Computed values

When the (11-20) surface of BaSi2 (barium disilicide) (space group P6/mmm, no. 191) (film thickness 16.4 Å) is calculated with DFT (PBE), the N(E) within ~0.2 eV of E_F is 0.418 states/eV per atom.
When the (11-20) surface of Li2TaSbO6 (space group R-3) (5.2 Å film) is calculated with HSE06@PBE, the computed direct gap E_g,dir is 4.206 eV.
We ran optB88-vdW on a 2D slab of MoSSe (space group P-3m1, no. 164) (1-layer) (remark: doubtful) and found that its CBM depth below vacuum is 4.58 eV.
When the (110) surface of rocksalt silver chloride (space group Fm-3m, no. 225) (film thickness 11.9 Å) is calculated with RPBE, the valence band maximum below the vacuum level is 5.62 eV. As measured, AgCl (Fm-3m) has an ionisation energy of 6 eV (photoemission threshold).
We ran DFT (PBE) on O1-lithium titanium disulfide and found that its mean atomic volume is 16.1 Å³/atom. When it is measured, the volume is 16.03 Å³/atom (diffraction).
We ran DFT (PBEsol) on germanium incorporated on the boron sublattice (GeB) in Al2GaBAs4 (space group Pm, no. 6) (1-in-4 replacement) and found that its computed width of the largest electronic gap close to E_F is 0.301 eV and its computed occupied-unoccupied gap is 0.000 eV.
We ran DFT (LDA) on a 2D slab of NbSe2 (niobium diselenide) (space group P6_3/mmc, no. 194) (2-layer slab) (remark: doubtful) and found that its WF is 5.81 eV.
We ran LAK on ReSTe (space group I-4m2, no. 119) and found that its computed width of the largest electronic gap close to E_F is 0.417 eV and its computed occupied-unoccupied gap is 0.417 eV.
We ran DFT (PBEsol) on the (100) surface of SnCuAg2 (space group Pmn2_1, no. 31) (film thickness 6.9 Å) and found that its average nearest-neighbor distance is 2.784 Å, its film thickness t from the outermost nuclear positions is 4.981 Å and its minimum nearest-neighbour distance is 2.727 Å.
When Pt3Te2Se2S2 (space group P1, no. 1) is calculated with DFT (PBEsol), the E_form is -0.39 eV/atom.
When In2Sc3YP3N3 (space group C2/m, no. 12) is calculated with MACE-MPA-0 (machine-learned potential), the frequency of the highest optical mode at Γ in the computed cell is 641.0 1/cm.
We ran DFT (PBEsol) on the (100) surface of Al2CuPt (space group P2_1, no. 4) (film thickness 9.5 Å) and found that its average nearest-neighbor distance is 2.461 Å, its film thickness t from the outermost nuclear positions is 8.369 Å and its minimum nearest-neighbour distance is 2.399 Å.
We ran rev-vdW-DF2 on platinum incorporated on the gold sublattice (PtAu) in P-gold(I) bromide (Pt doping level: 25%) and found that its cell parameter a is 4.007 Å, its lattice parameter c is 13.04 Å, its avg. dopant–NN distance (2 neighbors) is 2.435 Å and its volume change per atom is -5.011 %.
When the (11-20) surface of WZ indium phosphide (film thickness 8.3 Å) is calculated with PBE+D4 (remark: doubtful: it includes the strain energy of another functional's geometry), the E_surf is 0.72 J/m^2. Experiment gives InP (F-43m) a surface energy of 0.86 J/m² ((110) face, fracture surface energy).
We ran r²SCAN+D3(BJ) on a 2D slab of ordered SnS0.5Se1.5 (space group Pc, no. 7) (1-layer) and found that its average nearest-neighbor distance is 2.644 Å, its z_max − z_min of the atomic positions is 3.190 Å, its cell parameter a is 6.544 Å and its unit-cell edge length b is 7.561 Å.
When the (100) surface of GaB2N3 (space group Imm2, no. 44) (film thickness 6.8 Å) is calculated with rSCAN (remark: doubtful: it includes the strain energy of another functional's geometry), the E_surf is 1.69 J/m^2.
We ran DFT (PBE) on SiSe2 (silicon diselenide) (space group I-42d, no. 122) and found that its mean atomic volume is 27.4 Å³/atom. In the lab, SiSe2 (Ibam) shows a volume of 28.28 Å³/atom (diffraction).
When ordered Hf0.75Zr0.25N (space group R-3m, no. 166) is calculated with DFT (PBE), the E_form is -1.74 eV/atom.
We ran SevenNet-0 (machine-learned potential) on In3TiO6 (space group R3, no. 146) and found that its mean atomic volume is 12.8 Å³/atom.
When LuY3N4 (space group Pm-3m, no. 221) is calculated with PET-MAD-S 1.6 (machine-learned potential), the mean atomic volume is 14.4 Å³/atom.
When neutral antisite antimony on the bismuth sublattice (SbBi) (next to 4 Se and 2 Te) in a sheet of InBi2SbTe3Se3 (20-atom host supercell, chemical potentials taken from the elemental phases) is calculated with DFT (PBE), the energy of formation is 0.31 eV.
When N substituting for O in alpha-quartz SiO2 (space group P3121) (5.56% N) is calculated with MS2, the total magnetic moment per cell is 1 μ_B and the largest local spin magnetic moment μ_spin is 0.571 μ_B.
We ran DFT (r2SCAN) on a neutral hydrogen interstitial (H_i) in MoNbZr2N4 (space group Pmm2, no. 25) (32-atom supercell) and found that its N(E) within ~0.4 eV of E_F is 0.321 states/eV per atom.
When tantalum incorporated on the tin sublattice (TaSn) in SnSSe (space group P-3m1, no. 164) (-0.8% biaxial strain in the (0001) plane (indexed on the ordered cell), 25% Ta doping) is calculated with PBE+D3(BJ)-ATM (remark: doubtful: the moment doesn't fit the electron count, so bands are partly filled on this k-mesh), the total magnetic moment per cell is 0.538 μ_B and the largest local spin magnetic moment μ_spin is 0.290 μ_B.
We ran DFT (PBEsol) on the (11-20) surface of δ-AuSn (space group P63/mmc) (4.3 Å film) and found that its E_surf is 0.68 J/m^2.
When TaPb2YO6 (space group Amm2, no. 38) is calculated with HSE06@PBE, the computed width of the largest electronic gap close to E_F is 3.812 eV and the computed occupied-unoccupied gap is 3.812 eV.
When CrSiTe3 (space group R-3) is calculated with PET-OMat-S+D3(BJ) (machine-learned potential), the mean atomic volume is 25.9 Å³/atom.
When a 2D slab of GaInSSe (space group R3m, no. 160) (3-layer slab) is calculated with PBE+D3(BJ), the cleavage energy E_cl is 0.33 J/m^2.
When a neutral H interstitial in SiGe (space group P3m1) (32-atom cell, Ge-rich) is calculated with DFT (PBEsol), the energy of formation is 1.49 eV.
When Al2NP (space group R3m, no. 160) is calculated with PBEsol+D3, the computed occupied-unoccupied gap is 0.000 eV.
We ran MACE-MPA-0 (machine-learned potential) on the (110) surface of NiPdCo (space group I4mm, no. 107) (film thickness 7.3 Å) and found that its E_surf is 1.84 J/m^2.
When vanadium incorporated on the tungsten sublattice in ordered W0.5Mo0.5Se2 (space group P-6m2, no. 187) (1-in-4 replacement) is calculated with PET-OMat-S (machine-learned potential) (remark: doubtful: it includes the strain energy of another functional's geometry), the substitution energy E_sub is -0.59 eV.